crystal	symmetry	case	measured	method	remark	result
ZrPt5Zn4	P4/mmm	neutral Zn vacancy (site 1 of 2), 40-atom cell, from the pure elements	-	PET-OMat-S (machine-learned potential)	-	formation energy 1.49 eV
Pd5Au	C2/m	(100) surface, 6.8 Å film	-	HSE12	-	computed band gap E$_g$ 0.00 eV
FeCoNi	-	(001) surface slab, thickness: approx. 11 Å, indexing: ordered cell, substitution: Al for outermost Fe	-	HSE	-	total magnetic moment per atom 1.44 μB per atom
hexagonal Sr$_7$H$_{12}$Cl$_2$	P$\bar{6}$	substitutional Na on the Sr site (NaSr) (3-fold site), 1 out of 14	-	r²SCAN	-	net spin magnetic moment per cell 0.997 μB; max. atomic spin moment m$_s$ 0.026 μB
trigonal GaAl$_4$BN$_6$	P3	neutral Ga monovacancy (VGa), 72 atoms/cell	-	DFT-LDA	-	computed largest energy gap near the Fermi level 3.445 eV; computed HOMO-LUMO gap 0.000 eV
trigonal Ga$_{15}$Al$_9$Se$_{12}$PS$_{11}$	P31m	-	-	r2SCAN+D3(BJ)	doubtful	max. atomic spin moment m$_s$ 0.033 μB
hexagonal K$_2$HfH$_6$	P$\bar{6}$2m	(10$\bar{1}$0) face, d$_{slab}$ = 16.3 Å	-	HSE	-	computed lowest direct bandgap 4.009 eV
hexagonal Ba$_2$Ag$_2$AsSb	P$\bar{6}$m2	substitutional Te on the As site (TeAs), 1 out of 4	-	r2SCAN+SOC	-	substitution energy E$_{sub}$ -0.13 eV
tetragonal MnFe$_6$Co	I4/mmm	neutral Fe monovacancy (VFe) (next to 2 Co, 4 Fe and 2 Mn), 32 atoms/cell	-	r²SCAN	-	average outward movement of the atoms coordinating the defect site -0.131 angstrom; maximum displacement of a host atom from its unrelaxed position 0.341 angstrom
beta-TeO$_3$	-	substitutional Ga on the Te site (GaTe), 1 out of 8	undoped TeO3 (R-3c): optical gap 3.1 eV (at an unstated temperature, by diffuse reflectance)	SCAN	-	computed largest energy gap near the Fermi level 1.377 eV; computed HOMO-LUMO gap 0.000 eV
rhombohedral Hf$_3$Rh$_4$In	R$\bar{3}$m	-	-	rev-vdW-DF2	-	DOS near E$_F$ (about ±0.4 eV) 0.710 states/eV per atom
tetragonal Ti$_3$Zn$_2$Ga	P4/mmm	(110) face, d$_{slab}$ = 7.9 Å	-	r2SCAN+SOC	-	E$_{surf}$ 1.79 J/m2
YAuSi	-	(001) surface slab, thickness: approx. 12 Å, indexing: ordered cell, substitution: Gd for outermost Y	-	GGA-PBEsol	-	DOS near E$_F$ (about ±0.2 eV) 0.915 states/eV per atom; spin polarization ratio near the Fermi energy -29.92 %; max. atomic spin moment m$_s$ 6.908 μB
Ba4Ag2O	P21/m	-	-	r²SCAN	-	length of lattice vector a 7.765 angstrom; lattice constant b 8.071 angstrom; c-axis lattice parameter 9.289 angstrom
hexagonal AuCuGa$_2$O$_4$	P$\bar{6}$m2	-	-	HSE	-	average volume per atom 11.5 Å3/atom
Co4Cu	R-3m	(0001) surface, 10.1 Å film	-	MS-B86bl	-	DOS near E$_F$ (about ±0.2 eV) 0.566 states/eV per atom; spin polarization ratio near the Fermi energy -47.33 %; max. atomic spin moment m$_s$ 1.797 μB
ScAlN2	Pm	neutral Al vacancy (site 1 of 4), 32-atom cell	-	DD-r2SCANH	doubtful	computed largest energy gap near the Fermi level 2.045 eV; computed HOMO-LUMO gap 2.045 eV; net spin magnetic moment per cell 1 μB; max. atomic spin moment m$_s$ 0.663 μB
KNaSr2Cl6	R3	Ba substituting for K, 1 in 4	-	r²SCAN	-	substitution energy E$_{sub}$ 1.02 eV
monoclinic Li$_4$Ba$_3$Bi$_4$	C2/m	neutral Ba interstitial (Ba$_{\mathrm{i}}$), 33 atoms/cell	-	GGA-PBEsol	-	DOS near E$_F$ (about ±0.4 eV) 0.130 states/eV per atom
trigonal WTi$_2$SiC$_4$	P3m1	-	-	GGA-PBEsol	-	average volume per atom 12.2 Å3/atom
Ba6AgN	R-3	neutral N vacancy, 32-atom cell	-	r²SCAN	-	DOS near E$_F$ (about ±0.4 eV) 1.117 states/eV per atom
tetragonal Mg$_3$VRh$_4$	P4/mmm	neutral Mg monovacancy (v$_{\mathrm{Mg}}$) (8-fold site), 32-atom supercell, elemental reference states	-	N12	doubtful: it includes the strain energy of another functional's geometry	formation energy 3.39 eV
tetragonal Pb$_4$CdS$_5$	I4	-	-	TM	-	conduction-band effective mass 0.23 mₑ
rhombohedral LaGaO$_3$	R$\bar{3}$c	substitutional Er on the La site (ErLa), 1 out of 6	-	GGA-PBEsol	-	length of lattice vector a 5.505 angstrom; c-axis lattice parameter 13.20 angstrom; average bond length at the dopant site (3 nearest neighbors) 2.246 angstrom; atomic volume change ΔΩ/Ω$_0$ -1.167 %
MgSc2Zn	P4mm	neutral Zn vacancy, 32-atom cell, from the pure elements	-	mBEEF	doubtful: it includes the strain energy of another functional's geometry	formation energy 1.39 eV
tetragonal Co$_3$Ni$_2$Si$_5$	P4/mmm	-	-	HISS	-	DOS near E$_F$ (about ±0.2 eV) 0.322 states/eV per atom
monoclinic LuAlTa$_2$O$_8$	P2	-	-	MACE-MPA-0 (machine-learned potential)	doubtful: the cell and its end members may not have kept one structure	E$_{mix}$ (ref. LuTaO$_4$ and AlTaO$_4$, both P2/c) 33.59 meV atom⁻¹
orthorhombic Cu$_2$HgSiS$_4$	Pmn2$_1$	-	-	PET-OMat-S (machine-learned potential)	-	formation enthalpy -0.39 eV per atom
orthorhombic TaPt	Pmma	(001) face, d$_{slab}$ = 19.9 Å	-	r2SCAN+SOC	-	E$_{vac}$ − E$_F$ 4.06 eV
Ruddlesden-Popper Rb$_3$Cd$_2$Cl$_7$	-	-	-	HSE	-	computed band gap E$_g$ 3.85 eV
rhombohedral InGa$_3$P$_3$As	R3m	-	-	HSE	-	computed band gap E$_g$ 1.12 eV
trigonal TaW$_3$S$_5$Se$_3$	P3m1	substitutional Nb on the W site (NbW) (site 1 of 3), 1 out of 9	-	BEEF-vdW	doubtful: it includes the strain energy of another functional's geometry	substitution energy E$_{sub}$ -1.07 eV